Within r2SCAN meta-GGA, In2BSb3 (space group P-3m1) ((11-20) biaxial strain, ε = +2%) is found to have a volume of 24.9 Å3/atom.

ordered Sn0.5Si0.125Ge0.375 (space group P3m1) ((0001) biaxial strain, ε = +1.5%) was studied in GFN1-xTB (tight binding), where its volume equals 28.7 Å3/atom.

Within GGA-PBEsol, BaCdBiF (space group P4/nmm) is found to have a volume of 26.0 Å3/atom.

Within LAK, RuNi2Si6 (space group P-3m1) is found to have a volume of 13.8 Å3/atom.

ScInAl2N4 (space group P1) (P1 order with 56% unlike pairs) was studied in GGA-PBE, where its volume equals 12.7 Å3/atom.

SnSi2 (space group Imm2) was studied in SevenNet-l3i5 (machine-learned potential), where its volume equals 25.3 Å3/atom.

Ba2TiNbO6 (space group P4/mmm) was studied in GGA-PBE, where its volume equals 13.8 Å3/atom.

Within PET-OMAD-S (machine-learned potential), A15 Nb3Pb (space group Pm-3n) is found to have a volume of 18.7 Å3/atom. Experimentally, it has a volume of 18.30 Å³/atom (diffraction).

Within GGA-PBEsol, AlB2-type VB2 (space group P6/mmm) is found to have a volume of 7.7 Å3/atom. When VB2 (P6/mmm) is measured, the volume is 7.82 Å³/atom (diffraction).

InGa3O6 (space group R3) was studied in GGA-PBE, where its volume equals 10.8 Å3/atom.

Within SevenNet-l3i5 (machine-learned potential), Na2KTlF6 (space group Fm-3m) is found to have a volume of 20.1 Å3/atom.

Within MACE-MPA-0+D3(BJ) (machine-learned potential), ordered Hf0.5Zr0.5Cl4 (space group P2) ((100) biaxial strain, ε = +1%) is found to have a volume of 28.5 Å3/atom.